formula	symmetry	case	method	remark	result	observed
ZnPb3Se2Te2	#166	-	AM05	doubtful: it includes the strain energy of another functional's geometry	formation enthalpy -0.35 eV/atom	-
BaBO3	P1	at 4.5 GPa	HSE06	-	volume per atom 14.2 Å^3/atom	-
La2AlSn	Amm2	-	HSE06	-	calculated band gap 0.00 eV	-
hafnium(IV) nitride	#12	ε_biax = -1.5% in the (001) plane	PBEsol	without LO-TO splitting	highest optical phonon frequency at Γ 762 cm^-1	-
AlInP2	#25	-	HSE06	-	calculated band gap 2.19 eV	Al0.5In0.5P (alloy, F-43m): smallest direct gap 2.69 eV (film, 5 K)
sodium niobate	#99	-	HSE06+BSE	-	50th-percentile optical transition energy 6.077 eV	-
MoTiSe2Te2	P2/m	-	r2SCAN+rVV10	-	formation enthalpy -0.64 eV/atom	-
GaHgRbF6	#149	-	HISS+SOC	-	calculated band gap 6.02 eV	-
Al2Mn5	#166	-	SevenNet-0 (machine-learned potential)	-	volume per atom 11.9 Å^3/atom	-
GePdNi2Si2	#99	in the PtPdNi2Si2 lattice	SCAN	-	electronic DOS in a window of about ±0.2 eV centered on the Fermi energy 0.397 states/eV per atom	-
SnLi2GeAs2	#1	-	MACE-MPA-0 (machine-learned potential)	-	G_H 8.27 GPa; polycrystalline Young's modulus (Hill) 22.58 GPa; Poisson's ratio (Hill) 0.365; longitudinal wave velocity of the polycrystalline aggregate 2.873 km s⁻¹; S-wave velocity of the polycrystalline material 1.324 km s⁻¹; Debye temperature from elastic constants 161.4 K	-
ZnNi2V	#123	-	SCAN+rVV10	-	calculated band gap 0.00 eV	-
MgCaGe	#194	-	r2SCAN	-	basal-plane resistivity scaling figure of merit (ρ_0λ) 86.53 10⁻¹⁶ Ω m²; bulk resistivity × MFP, c direction 74.50 10⁻¹⁶ Ω m²; Poisson's ratio (Hill) 0.184; longitudinal wave velocity of the polycrystalline aggregate 5.287 km s⁻¹; S-wave velocity of the polycrystalline material 3.289 km s⁻¹; Debye temperature from elastic constants 377.7 K	-
AuCuInGaSe4	I-4	-	HSE06	-	volume per atom 24.7 Å^3/atom	-
InAg2Ti	#10	in the ZrAg2In lattice	HSE06	-	electronic DOS in a window of about ±0.2 eV centered on the Fermi energy 0.515 states/eV per atom; mean Fermi velocity ⟨v_F⟩ 4.468 10⁵ m/s	-
In2SSe2	Imm2	-	PBEsol+D4	-	calculated band gap 0.67 eV	-